* Na<sub>2</sub>TiO<sub>3</sub> [C2/c]: DFT (PBEsol) cell volume per atom 10.9 Å3/atom
* δ′-Ti2N [I41/amd], +2% biaxial strain in the (001) plane: GFN1-xTB (tight binding) cell volume per atom 12.4 Å3/atom [observed: unstrained Ti2N (I41/amd): volume 12.58 Å³/atom (diffraction)]
* KLaSn<sub>2</sub>O<sub>6</sub> [P4/mmm], -1% biaxial strain in the (110) plane: r2SCAN+rVV10 cell volume per atom 13.1 Å3/atom
* ZnTe [F-43m], +2.25% biaxial strain in the (001) plane: MACE-MPA-0 (machine-learned potential) cell volume per atom 30.4 Å3/atom [observed: unstrained ZnTe (F-43m): volume 28.22 Å³/atom (diffraction)]
* PZT 50/50 [R3m]: DFT (r2SCAN) cell volume per atom 13.5 Å3/atom
* VReS2Te2 [P-6m2]: DFT-LDA cell volume per atom 18.6 Å3/atom
* HfZrNbN<sub>3</sub> [P3m1], +1.6% biaxial strain in the (0001) plane: DFT (PBEsol) cell volume per atom 11.4 Å3/atom
* RbBiO<sub>2</sub> [R-3m]: SCAN cell volume per atom 18.5 Å3/atom